First-principles data

Formula	Space group	System	Theory	Calculated smallest direct gap [eV]	experimental value
MgO3Zr	R3c	-	PBEsol	4.772	-
GeHfN8Si4	I-4	-	GFN1-xTB (tight binding)	2.222	-
LiNbO3	C2/m	uniaxially strained by -1.6% along [010]	HSE06@PBE	5.605	unstrained LiNbO3 (R3c): smallest direct gap 3.8 eV (single crystal, optical absorption)
AgGeLiO3	Pmm2	-	HSE06@PBE	2.541	-
diopside (CaMgSi2O6)	C2/c	-	PBE0	7.756	-
ScGaN2	R-3m	-	r²SCANh	3.892	-
Al3Ga2NP4	Cm	(100) plane strained biaxially by -1.5%, remaining dimensions unchanged	revPBE+D3	1.236	-
ClRb	P63/mmc	-	PBEsol	4.638	ClRb (rock salt, Fm-3m): band gap 8.5 eV (mostly low-temperature values)
FeSi-type RuSi	P213	(110)-plane biaxial strain: +1.5%	GLLB-SC	0.356	unstrained RuSi (P213): band gap 0.31 eV (activated resistivity)
ilmenite CdO3Sn	-	-	PBE	0.878	band gap 3.07 eV (ilmenite)
Ge3Si5	Cmm2	uniaxially strained by +0.8% along [010]	SCAN	0.610	-
geikielite (MgO3Ti)	R-3	at 9 GPa	PBE0	6.151	MgO3Ti (geikielite, R-3) at ambient pressure: band gap 3.7 eV
O6SnSr2Ti	P4/mmm	lattice fixed to that of Ba2TiSnO6	r²SCANh	3.484	-
alpha-Al2O3	-	(0001)-plane biaxial strain: -1.2%	HSE06@PBE	7.958	unstrained Al2O3 (α, R-3c): band gap 8.8 eV (direct)
3C-CSi	-	(111)-plane biaxial strain: -1.5%	PBE0@PBE	6.313	unstrained CSi (3C, F-43m): smallest direct gap 6.0 eV (298 K)
I6Na2Pd	I4/mmm	-	HSE03	0.969	-